Calculations on NaRbBi₂S₄ (C2, No. 5) with DFT-HSE06 yield a calculated VBM–CBM gap of 2.13 eV.
With DFT-HSE06, we obtain for Ca₃SiO (Imma, No. 74) a calculated VBM–CBM gap of 0.59 eV. Experiment gives Ca3SiO (Imma) a band gap of 0.87 eV (powder, diffuse reflectance).
With DFT-r2SCAN, we obtain for SrCd₂Bi₂ (C2/m, No. 12) (on the lattice of SrZn2Bi2) (remark: doubtful: the gap is so narrow that the bands may be crossed or inverted) a calculated VBM–CBM gap of 0.08 eV.
Calculations on BaMnAs (P4/nmm) with PBEsol+DMFT yield a calculated VBM–CBM gap of 0.00 eV.
With HSEsol, we obtain for MoTi₃Si₄ (Pmm2, No. 25) a calculated VBM–CBM gap of 0.00 eV.
With OFR2, we obtain for Mg₂Cd₂HgTe₅ (Imm2, No. 44) (+0.8% biaxial strain in the (100) plane) a calculated VBM–CBM gap of 1.09 eV.
Calculations on ZrTiBr8 (P2) with rVV10 yield a calculated VBM–CBM gap of 1.67 eV.
With DFT-r2SCAN, we obtain for YGaV₂O₈ (I-4, No. 82) (on the lattice of YScV2O8) a calculated VBM–CBM gap of 2.16 eV.
Calculations on CrB-type niobium monoboride (-0.8% biaxial strain in the (001) plane) with OFR2 yield a calculated VBM–CBM gap of 0.00 eV. Experimentally, unstrained NbB (B_f, Cmcm) has a band gap of 0 eV (a metal, no gap).
Calculations on RbLuSe₂ (R-3m, No. 166) (on the lattice of RbLaSe2) with r²SCANh yield a calculated VBM–CBM gap of 3.30 eV.
With SCAN, we obtain for TiPtAl₅ (P4/mmm, No. 123) a calculated VBM–CBM gap of 0.00 eV.
With DFT-r2SCAN, we obtain for NaLa₂RuO₆ (C2/m, No. 12) (remark: not the ground state) a calculated VBM–CBM gap of 1.16 eV.
With SOGGA, we obtain for Ba₃CdO₄ (Cmmm, No. 65) (on the lattice of Ba3SrO4) a calculated VBM–CBM gap of 1.17 eV.
With HISS+SOC, we obtain for Cs₂AuAs (Cmcm, No. 63) (at 6 GPa) a calculated VBM–CBM gap of 1.16 eV.
Calculations on Mg7ZnSn4 (P-43m) (on the lattice of Mg7ZnGe4) with DFT-r2SCAN yield a calculated VBM–CBM gap of 0.00 eV.
Calculations on AgCdCl₃ (C2/m, No. 12) with DFT-HSE06 yield a calculated VBM–CBM gap of 3.41 eV.
With PBEsol+SOC, we obtain for CdMoN₂ (P6₃mc, No. 186) (on the lattice of ZnMoN2) a calculated VBM–CBM gap of 0.00 eV.
With DFT-r2SCAN, we obtain for Ga2B4As3Bi3 (P3m1) a calculated VBM–CBM gap of 0.00 eV.
With HSE12s+SOC, we obtain for TaMoN₂ (Pmn2₁, No. 31) a calculated VBM–CBM gap of 0.00 eV.
With DFT-HSE06, we obtain for Mg₇CdO₈ (Cmmm, No. 65) (on the lattice of Mg7ZnO8) a calculated VBM–CBM gap of 4.62 eV.
Calculations on inverse perovskite Ba3PbO (Pm-3m) (on the lattice of Ba3SnO) with DFT-PBEsol yield a calculated VBM–CBM gap of 0.00 eV.
With HSEsol+SOC, we obtain for Ge₃Sn₁₁ (R3m, No. 160) a calculated VBM–CBM gap of 0.00 eV.
With WC, we obtain for ZrWV4 (F-43m) a calculated VBM–CBM gap of 0.00 eV.
Calculations on Ga2AlPAs2 (P3m1) (-0.75% biaxial strain in the (0001) plane) with RS-DDH yield a calculated VBM–CBM gap of 1.73 eV.
With DFT-HSE06, we obtain for Mg₂Al₃In₃ (C222, No. 21) a calculated VBM–CBM gap of 0.00 eV.
Calculations on RbAuTeSe2 (C2/c) with DFT-HSE06 yield a calculated VBM–CBM gap of 1.73 eV.
Calculations on SrHOI (P6₃mc, No. 186) with DFT (LDA) yield a calculated VBM–CBM gap of 3.48 eV.
Calculations on Rb₂CaMgF₆ (Fm-3m, No. 225) (at 1.5 GPa) with DFT-HSE06 yield a calculated VBM–CBM gap of 9.25 eV.
Calculations on Ba₂ZnCuAl₆ (R-3m, No. 166) with OFR2 yield a calculated VBM–CBM gap of 0.00 eV.
Calculations on thallium bismuth ditelluride (R3m, No. 160) with vdW-DF3-opt1 yield a calculated VBM–CBM gap of 0.44 eV.
With DFT (LDA), we obtain for TaHfInC (P-3m1, No. 164) (on the lattice of TaNbInC) a calculated VBM–CBM gap of 0.00 eV.
With DFT-r2SCAN, we obtain for MoPt2 (Immm) (-1% uniaxial strain along [010]) a calculated VBM–CBM gap of 0.00 eV.